Calculated properties

| Compound | Space group | System | Method | Remark | Result | lab value |
|---|---|---|---|---|---|---|
| Au3InSn3 | R-3 | - | DFT-HSE06 | - | theoretical band gap 0.00 eV | - |
| Sn3InMg4Ba2 | P-4m2 | - | PET-OMat-S (machine-learned potential) | - | elastic constant C11 57.86 GPa; elastic constant C12 15.93 GPa; elastic constant C13 24.45 GPa; elastic constant C33 61.29 GPa; elastic constant C44 -92.63 GPa | - |
| α-SnSe | Pnma | +3.6% shear strain between [100] and [010] | DFT-HSE06 | - | theoretical band gap 1.11 eV | unstrained SnSe (B29, Pnma): band gap 0.88 eV |
| MoV5Si2 | P-4m2 | - | PET-OMat-S (machine-learned potential) | - | energy of formation -0.47 eV/atom | - |
| Pb4CdSe2Te3 | R3m | - | DFT-PBEsol | - | hole mass (harmonic mean over directions) 0.216 m_e | - |
| CsICl6 | R-3 | - | DFT-HSE06 | - | energy of formation -0.63 eV/atom | - |
| orthorhombic MgSiN2 | Pna21 | at 6 GPa | DFT-HSE06 | - | theoretical band gap 5.89 eV | MgSiN2 (Pna21) at ambient pressure: band gap 5.6 eV (X-ray emission and absorption) |
| MgCa4Te4S | Immm | - | DFT-PBEsol | doubtful | mean electron mass 0.38 m_e | - |
| BiAlO3 | C2/m | - | N12 | - | volume 11.9 Å³/atom | - |
| B20 CrSi | - | -4.5% strain along [110], no Poisson relaxation | DFT-r2SCAN | - | density of states within about 0.2 eV of the Fermi level 0.940 states/eV per atom; energy relative to the unstrained cell 33.65 meV/atom; uniaxial stress, positive in tension -21.12 GPa | - |
| IrFe3N | Pm-3m | - | DFT-r2SCAN | - | density of states within about 0.2 eV of the Fermi level 0.702 states/eV per atom; spin polarisation near the Fermi level -71.48 %; largest spin moment on one atom 2.862 μB | - |
| NiTe2 | R-3m | - | optB88-vdW | - | volume 26.0 Å³/atom | NiTe2 (P-3m1): volume 22.94 Å³/atom (diffraction) |
| SiSe2 | P-3m1 | [11-20] axis strained uniaxially by -1% | HSE06+D3 | - | theoretical smallest direct gap 1.910 eV; energy relative to the unstrained cell 1.030 meV/atom; uniaxial stress, positive in tension -1.680 GPa | - |
| NbMg3O4 | Cmmm | - | DFT-r2SCAN | - | density of states within about 0.4 eV of the Fermi level 0.307 states/eV per atom; shear modulus (Hill average) 117.6 GPa; Young's modulus (Hill average) 291.6 GPa; Poisson's ratio (Hill average) 0.239; longitudinal speed of sound in a polycrystal 8.397 km/s; transverse speed of sound in a polycrystal 4.917 km/s | - |
| Ni2Co5Fe2Si | P4/mmm | - | PET-OMat-S (machine-learned potential) | - | volume 11.0 Å³/atom | - |
| AgCu2Ga5 | Cm | - | PET-OMat-S (machine-learned potential) | - | bulk modulus 66 GPa | - |